Crystal & Symmetry & Case & experimental value & Method & Remark & Result \\
\hline
GeSb$_2$Se$_2$Te$_2$ & - & 2D slab, isotropic in-plane strain of +1.2% & - & rev-vdW-DF2 & - & strain energy E$_s$ 1.994 meV atom⁻¹; mean in-plane stress (σ$_{xx}$ + σ$_{yy}$)/2 (negative in compression) 1.297 N/m \\
orthorhombic KSrMnO$_3$ & #64 & - & - & PBE+U & - & lattice parameter a 5.700 Å; lattice parameter b 11.46 Å; lattice parameter c 12.37 Å \\
BaCl2 & P-62m & -0.5% uniaxial strain along [11-20] & - & LAK & - & CBM effective mass 0.58 m_0 \\
zincite (ZnO) & - & -1.6% [1$\bar{1}$00] uniaxial strain & - & r2SCAN+D3(BJ)-ATM & - & lowest zone-centre optic mode frequency (negative when imaginary) 88.65 cm-1 \\
cubic KSrNbSbO$_6$ & #216 & - & - & r2SCAN meta-GGA & - & formation energy per atom -2.5 eV atom⁻¹ \\
TiZrCrN3 & P3m1 & - & - & AM05 & - & density of states within about 0.4 eV of the Fermi energy 0.378 states/eV per atom; maximum atom-resolved spin moment 2.240 μ_B \\
β-Mn2V2O7 & C2/m & +1.2% uniaxial strain along [010] & Mn2V2O7 (C2/m): a = 6.71, b = 8.726, c = 4.97 Å (on the paper's own axes); unstrained Mn2V2O7 (thortveitite type, C2/m): density = 3.79 g/cm³ (pycnometry) & DFT (PBE) & - & lattice parameter a 6.378 Å; lattice parameter b 8.884 Å; lattice parameter c 5.046 Å; mass density 3.845 g/cm^3; average nearest-neighbor distance ⟨d$_{NN}$⟩ 1.815 Å; minimum first-shell coordination distance d$_{min}$ of V 1.744 Å \\
CuAu-I ordered InGaAs2 & P-4m2 & +3% uniaxial strain along [110] & - & DFT (PBE) & - & strain energy E$_s$ 4.038 meV atom⁻¹; applied uniaxial stress (σ > 0 for tension) 1.748 GPa \\
cubic NdGaO$_3$ & #221 & - & NdGaO3 (Pnma): volume = 11.44 Å³/atom (diffraction) & DFT (PBE) & - & volume per atom 12 Å³ per atom \\
monoclinic ZnGeO$_2$ & #12 & under 3 GPa pressure & - & HSE06@PBE & - & computed energy gap 2.5 eV \\
tetragonal ordered InAs$_{0.5}$Sb$_{0.5}$ & #115 & - & - & PBE+D3 & - & volume per atom 32 Å³ per atom \\
rhombohedral ordered Si$_{0.5}$Ge$_{0.5}$ & #166 & - & - & DFT (PBE) & - & formation energy per atom 0.0 eV atom⁻¹ \\
Ba2RuNbO6 & P4/mmm & - & - & WC & - & net spin moment 0.1 μ_B/atom \\
Se & P3121 & -1.5% biaxial strain in the (0001) plane & unstrained Se (P3121): volume = 26.10 Å³/atom (diffraction) & DFT-LDA & - & volume per atom 22 Å³ per atom \\
tetragonal ordered Sn$_{0.25}$Si$_{0.25}$Ge$_{0.5}$ & #122 & ε$_{biax}$ = +1.5% in the (001) plane & - & r2SCAN meta-GGA & - & computed direct band gap 0.541 eV \\
orthorhombic ordered Ge$_{0.5}$Sn$_{0.5}$O$_2$ & #65 & - & - & MS2 & - & lowest zone-centre optic mode frequency (negative when imaginary) 123.5 cm-1 \\
hexagonal NbWTe4 & #187 & - & - & DFT-LDA & - & density of states within about 0.2 eV of the Fermi energy 0.576 states/eV per atom \\
monoclinic ordered W$_{0.125}$Mo$_{0.875}$ & #10 & ε$_{biax}$ = +0.8% in the (100) plane & - & EAM (force field) & - & volume per atom 16 Å³ per atom \\
Ga4SeS3 & - & sheet, -0.8% uniaxial strain in its plane, at right angles to a shortest lattice vector & - & r2SCAN+D3(BJ) & - & hole effective mass m$_h$* harmonically averaged over directions 4.153 m_0; strain energy E$_s$ 0.588 meV atom⁻¹; 2D uniaxial stress σ (positive in tension) -0.666 N/m \\
C2Si3 & Cm & -1.2% uniaxial strain along [100] & - & MACE-MPA-0 (machine-learned potential) & - & volume per atom 12 Å³ per atom \\
orthorhombic ordered Na$_{0.5}$Li$_{0.5}$AuGe & #44 & ε$_{biax}$ = +1.6% in the (100) plane & - & PET-OMat-S (machine-learned potential) & - & strain energy E$_s$ 2.023 meV atom⁻¹; average in-plane stress (tensile positive) 0.819 GPa \\
tetragonal RuNi$_6$Al & #123 & +1.6% [110] uniaxial strain & - & LAK & - & net spin moment 0.8 μ_B/atom \\
GeS & - & 2D slab, isotropic in-plane strain of -3% & - & MACE-MPA-0 (machine-learned potential) & - & lowest zone-centre optic mode frequency (negative when imaginary) 82.48 cm-1 \\
cubic Ba$_2$CrReO$_6$ & #225 & - & - & PBE+U & doubtful & net spin moment 0.1 μ_B/atom \\
trigonal ordered VS$_{1.5}$Se$_{0.5}$ & #156 & - & - & DFT (PBEsol) & - & net spin moment 0.2 μ_B/atom \\
CdZnSn2O6 & R3 & - & - & HSE06@PBE & - & computed energy gap 2.9 eV \\
rutile GeO2 & P42/mnm & +2.4% biaxial strain in the (001) plane, other dimensions held & unstrained GeO2 (rutile, P42/mnm): highest zone-centre phonon = 870 cm⁻¹ (single crystal, B2g, Raman) & rigid-ion Morse (force field) & without LO-TO splitting & highest-frequency Γ mode without LO–TO splitting 914 cm-1 \\
InGa & C2/m & - & - & DFT (PBE) & doubtful: it includes the strain energy of another functional's geometry & total energy with respect to the CsCl structure type 9.18 meV atom⁻¹ \\
monoclinic KCrAs$_2$S$_7$ & #5 & ε$_{biax}$ = +1.6% in the (001) plane & - & DFT (PBE) & - & maximum atom-resolved spin moment 2.833 μ_B \\
rock-salt SnSe & Fm-3m & - & a = 6.02 Å (cF8); SnSe (orthorhombic distorted rock salt, Pnma): density = 6.18 g/cm³ (300 K) & DFT (PBEsol) & - & mass density 6.270 g/cm^3; average nearest-neighbor distance ⟨d$_{NN}$⟩ 2.969 Å; lattice parameter a 5.938 Å; ⟨d$_{NN}$⟩ (Se site, 6-fold coordination) 2.969 Å \\
monoclinic H$_2$MnO$_2$ & #12 & +1% [100] uniaxial strain & unstrained H2MnO2 (trigonal, P-3m1): ordered moment = 4.9 μB (for Mn, 4.2 K) & LAK & - & maximum atom-resolved spin moment 4.557 μ_B \\
monoclinic HfZrCN & #11 & - & - & DFT (PBE) & doubtful: it includes the strain energy of another functional's geometry & formation energy per atom -1.5 eV atom⁻¹ \\